With HSE06+D3, we obtain for tetragonal Ag2 Mg1 S4 Si1 [#82] a theoretical band gap of 3.07 eV.

Calculations on GeSbSe2F [C2/m] with HSE06+D3 yield a theoretical band gap of 1.29 eV.

Calculations on P4S6 [P21/c] with HSE06 yield a theoretical band gap of 3.01 eV.

With HSE06, we obtain for cubic Ca1 O2 [#205] a theoretical band gap of 5.74 eV.

Calculations on orthorhombic Be3 Ge1 S5 [#20] with r²SCAN yield a theoretical band gap of 2.58 eV.

With GGA-PBEsol, we obtain for tetragonal Al1 Hf3 Ir4 [#123] a theoretical band gap of 0.00 eV.

With r2SCAN+rVV10, we obtain for triclinic Cl20 S24 Sn17 Te7 [#1] (ISPIN = 1) a theoretical band gap of 0.07 eV.

With HSE06, we obtain for hexagonal Ir1 Sb1 Th1 [#189] a theoretical band gap of 0.00 eV.

Calculations on rhombohedral As6 Pt4 Sr1 [#148] with HSE06 yield a theoretical band gap of 0.79 eV.

With r2SCANh, we obtain for monoclinic Cu1 O8 Ta3 [#15] a theoretical band gap of 1.75 eV.

With HSE06, we obtain for orthorhombic Pd1 Pt4 S5 [#66] a theoretical band gap of 1.43 eV.

With r²SCAN, we obtain for cubic Cu32 Ga1 Ge3 Li16 Si12 [#229] a theoretical band gap of 0.00 eV.

Calculations on monoclinic F1 S1 Sb1 Se1 Sn1 [#12] (start: r²SCAN) with GW (G0W0@r2SCAN) yield a theoretical band gap of 1.42 eV.

With an optimally tuned hybrid with spin-orbit coupling, we obtain for orthorhombic H3 O3 Sc1 Y2 [#44] a theoretical band gap of 5.61 eV.

With G0W0 with spin-orbit coupling, we obtain for Na2BiNbO6 [P21/c] a theoretical band gap of 2.91 eV.

With r²SCAN, we obtain for monoclinic Ag1 Al5 H2 O10 Pd2 [#10] a theoretical band gap of 0.00 eV.

With r²SCAN, we obtain for cubic F3 Ga1 Mg1 [#221] a theoretical band gap of 4.12 eV.

Calculations on rhombohedral Sn2 Te3 [#166] with r2SCAN+rVV10 yield a theoretical band gap of 0.00 eV.

Calculations on rhombohedral B2 Hf3 N2 [#166] with r²SCAN yield a theoretical band gap of 0.00 eV.

With r2SCANh, we obtain for rhombohedral Cd1 Mn2 Ni1 O6 [#146] a theoretical band gap of 3.16 eV.

Calculations on cubic C1 Si1 [#223] with HSE06 yield a theoretical band gap of 2.85 eV. Experiment gives C1 Si1 (4H, P63mc) a band gap of 3.3 eV (approximate).

With HSE06, we obtain for rhombohedral I3 Y1 [#167] a theoretical band gap of 3.47 eV.

With HSE06, we obtain for tetragonal Cl2 Hg1 [#136] a theoretical band gap of 3.50 eV. Experiment gives Cl2 Hg1 (Pnma) a band gap of 4.4 eV.

Calculations on monoclinic As1 La1 O1 [#11] with HSE06 yield a theoretical band gap of 0.00 eV.

Calculations on orthorhombic Al2 Ni1 Sr1 [#63] with r²SCAN yield a theoretical band gap of 0.00 eV.

With HSE06, we obtain for orthorhombic In1 Li3 P2 [#64] a theoretical band gap of 1.92 eV. As measured, In1 Li3 P2 (I41/acd) has a band gap of 1.99 eV (powder, UV-Vis reflectance).

Calculations on monoclinic Mo1 O4 Si1 [#9] with r2SCAN+U yield a theoretical band gap of 2.46 eV.

Calculations on rhombohedral Al2 Ge1 O6 Sr1 [#148] with HSE06 yield a theoretical band gap of 6.14 eV.

With r²SCAN, we obtain for orthorhombic N4 Zr3 [#65] a theoretical band gap of 0.00 eV. Experiment gives N4 Zr3 (cubic Th3P4 type, I-43d) a band gap of 1.6 eV (direct; spectroscopy combined with theory, soft X-ray spectroscopy).

Calculations on monoclinic Al4 La2 O15 Sr6 [#9] with HSE06 yield a theoretical band gap of 5.53 eV.

With r²SCAN, we obtain for orthorhombic Co2 In4 Mg1 Zn1 [#58] a theoretical band gap of 0.00 eV.

With HSE06, we obtain for monoclinic Eu1 Mg1 O8 Si2 Sr2 [#13] a theoretical band gap of 3.04 eV.